Computed values

Fe<sub>2</sub>As [P4/nmm], (100)-layered antiferromagnetic order; PBEsol; volume 12.2 Å³/atom; vs observed: Fe2As (P4/nmm): volume = 13.10 Å³/atom (diffraction)
W2Te [P-3m1]; PET-OMat-S (machine-learned potential); volume 18.7 Å³/atom
Hf2ZrS6 [C2/m], +3% biaxial strain in the (001) plane; PET-OMat-S+D3(BJ) (machine-learned potential); volume 22.6 Å³/atom
ZnSn<sub>4</sub>Se<sub>5</sub> [I4/mmm]; BLYP; volume 29.5 Å³/atom
Zn<sub>3</sub>SSe<sub>2</sub> [Cmc2<sub>1</sub>], biaxially strained by -1.5% in the (100) plane; Stillinger-Weber (force field); volume 21.5 Å³/atom
Mn<sub>2</sub>CaSb<sub>2</sub> [P-3m1], at 6 gigapascals; PBE; volume 22.9 Å³/atom
V<sub>2</sub>CsP<sub>2</sub> [I4/mmm]; PBE; volume 23.4 Å³/atom
FeCr<sub>3</sub>Si<sub>4</sub> [R3]; MACE-MPA-0 (machine-learned potential); volume 12.2 Å³/atom
ZnGeSi2N4 [I-4], -2% uniaxial strain along [001]; PBEsol; volume 11.1 Å³/atom
PdSe [P42/mmc]; PET-OMat-S (machine-learned potential); volume 22.6 Å³/atom; vs observed: PdSe (P42/mbc): volume = 19.50 Å³/atom (153 K, diffraction)
La2CdS4 [Fd-3m]; MACE-MPA-0 (machine-learned potential); volume 29.3 Å³/atom
AlKNa<sub>2</sub>F<sub>6</sub> [Fm-3m]; PBEsol; volume 15.1 Å³/atom